First-principles data

Task: estimate the DFT-LDA result for tetragonal TiGeO4 (I-4m2, tetragonal) (under biaxial strain of +1% in the (001) plane).
Answer: volume 11.0 Å^3/atom

When Au (P63/mmc) is measured, the volume is 17.77 Å³/atom (diffraction).
Task: estimate the SG4 result for hcp Au.
Answer: volume 17.0 Å^3/atom

Q: What does GW (G₀W₀@PBEsol) give for tetragonal Ba2ZrHfO6 (P4/mmm, tetragonal)?
A: The computed smallest valence-to-conduction band gap at the same k-point is 5.118 eV.

Task: estimate the DFT (PBEsol) result for InGa3Al2N6 (P-4m2).
Answer: average electron effective mass 0.20 m_e

Q: What does DFT (PBEsol) give for tetragonal Ti4CuZn (P4/mmm, tetragonal)?
A: The volume is 15.3 Å^3/atom.

In the lab, SiSe2 (bulk chain structure of edge-sharing tetrahedra, Ibam) shows a highest zone-centre phonon of 515 cm⁻¹ (Raman).
Task: estimate the DFT (PBEsol) result for trigonal SiSe2 (P3_221, trigonal) (remark: without LO-TO splitting).
Answer: highest optical phonon frequency at Γ 428 cm^-1

Q: What does LDA+SOC give for CdPt5P (P4/mmm)?
A: The density of electronic states g(E) within roughly 0.2 eV on either side of the Fermi level is 0.471 states/eV per atom.

Q: What does r2SCAN+SOC give for rhombohedral Al2In3P4Sb (R3m, rhombohedral)?
A: The E_form is -0.40 eV/atom.

Task: estimate the HSE06 hybrid DFT result for rhombohedral Zn6HgSe3Te4 (R3m, rhombohedral).
Answer: E_form -0.63 eV/atom

Q: What does PET-OMat-S (machine-learned potential) give for rhombohedral NaAuF6 (R-3m, rhombohedral) (P = 1.5 GPa) (remark: without LO-TO splitting)?
A: The highest optical phonon frequency at Γ is 601 cm^-1.

Task: estimate the HSE06+D3(BJ) result for CaCdAsCl (R-3m).
Answer: average electron effective mass 0.19 m_e

Task: estimate the DFT (PBEsol) result for tetragonal YZrAl (P4/nmm, tetragonal).
Answer: density of electronic states g(E) within roughly 0.2 eV on either side of the Fermi level 1.079 states/eV per atom, Hill-averaged shear modulus G_H 24.30 GPa, aggregate Young's modulus Y (VRH) 65.44 GPa, elastic stiffness constant C11 88.54 GPa, elastic stiffness constant C12 68.24 GPa and elastic stiffness constant C13 55.72 GPa

Task: estimate the HSE06 hybrid DFT result for tetragonal La3AuGa2 (P4/mmm, tetragonal).
Answer: compression modulus 57 GPa

Task: estimate the DFT-LDA result for tetragonal Cs3RbTe2 (P-4m2, tetragonal) (under biaxial strain of +1.5% in the (001) plane).
Answer: volume 53.0 Å^3/atom

Q: What does r2SCAN+rVV10 give for tetragonal Ni2CuSn (I4/mmm, tetragonal) (under biaxial strain of +1% in the (001) plane)?
A: The density of electronic states g(E) within roughly 0.2 eV on either side of the Fermi level is 0.562 states/eV per atom, the average Fermi velocity is 5.304 10⁵ m/s, the E(ε) − E(0) is 0.815 meV/atom and the mean in-plane stress (negative in compression) is 0.507 GPa.

Task: estimate the DD-r2SCANH result for tetragonal Mg5ZnO6 (P-4m2, tetragonal) (P = 3 GPa).
Answer: computed smallest valence-to-conduction band gap at the same k-point 6.017 eV

Task: estimate the sX-LDA result for tetragonal Li2CaTiO4 (I-42m, tetragonal).
Answer: computed smallest valence-to-conduction band gap at the same k-point 6.525 eV and directionally averaged hole effective mass (harmonic mean) 2.724 m_e

Q: What does HSE12s give for orthorhombic Ag5Pt (Pmmm, orthorhombic)?
A: The computed energy band gap is 0.00 eV.

Task: estimate the DFT-LDA result for triclinic RbGaGeBrCl5 (P1, triclinic) (remark: doubtful: the cell and its end members may not have kept one structure).
Answer: E_mix (ref. RbGaGeBr6 and RbGaGeCl6, both P312) -4.956 meV/atom

Q: What does PET-OMat-S+D3(BJ) (machine-learned potential) give for MgVI3Br (C2/m)?
A: The E_form is -1.13 eV/atom.

Task: estimate the PET-OMAD-S (machine-learned potential) result for orthorhombic Pb4CGe3 (Amm2, orthorhombic).
Answer: minimum optical phonon frequency ω_min at the Γ point (imaginary modes negative) 30.36 cm^-1

Q: What does HSE06 hybrid DFT give for orthorhombic Mg2Zn2STe3 (Pmm2, orthorhombic)?
A: The computed energy band gap is 2.03 eV.

Task: estimate the r2SCAN meta-GGA result for SrPdF6 (R-3m) (remark: without LO-TO splitting).
Answer: highest optical phonon frequency at Γ 593 cm^-1

Q: What does DFT (PBEsol) give for tetragonal Y3ScPt4 (P4/mmm, tetragonal)?
A: The Hill-averaged shear modulus G_H is 42.55 GPa, the aggregate Young's modulus Y (VRH) is 115.0 GPa, the elastic stiffness constant C11 is 175.7 GPa, the elastic stiffness constant C12 is 105.2 GPa, the elastic stiffness constant C13 is 100.3 GPa and the elastic stiffness constant C33 is 195.7 GPa.

Q: What does HSE06 hybrid DFT give for tetragonal Lu2PtO2 (I4/mmm, tetragonal)?
A: The computed energy band gap is 0.00 eV.

Q: What does HISS give for L21 ZrNi2Al?
A: The volume is 13.9 Å^3/atom.

Task: estimate the GFN1-xTB (tight binding) result for wurtzite InAs (P6_3mc, hexagonal) (+2% uniaxial deformation along [11-20]).
Answer: E(ε) − E(0) 1.485 meV/atom and σ_uniaxial (tensile > 0) 0.851 GPa

Q: What does r2SCAN-L give for L12 TiRh3?
A: The density of electronic states g(E) within roughly 0.2 eV on either side of the Fermi level is 0.934 states/eV per atom and the average Fermi velocity is 4.008 10⁵ m/s.

Measurements on unstrained SnS2 (CdI2 type (C6), P-3m1) find a smallest direct gap of 2.88 eV (direct transition, optical absorption).
Q: What does HSE06+D3(BJ) give for 1T-SnS2 (applied [0001]–[11-20] shear of +3.6%)?
A: The computed smallest valence-to-conduction band gap at the same k-point is 2.757 eV.

Q: What does DFT (PBEsol) give for monoclinic KNaLi2Be4SbP3 (Cm, monoclinic) (remark: doubtful: the cell and its end members may not have kept one structure)?
A: The E_mix (ref. KNaLi2Be4P4 and KNaLi2Be4Sb4, both C2/m) is 32.55 meV/atom.

Task: estimate the HSE06 hybrid DFT result for rhombohedral ZnAlSbTe (R3m, rhombohedral) (-1% uniaxial deformation along [1-100]).
Answer: computed energy band gap 1.99 eV

Task: estimate the AM05 result for Mg2ZnCdTe4 (Pm) (-1.2% biaxial strain in the (001) plane).
Answer: computed energy band gap 1.60 eV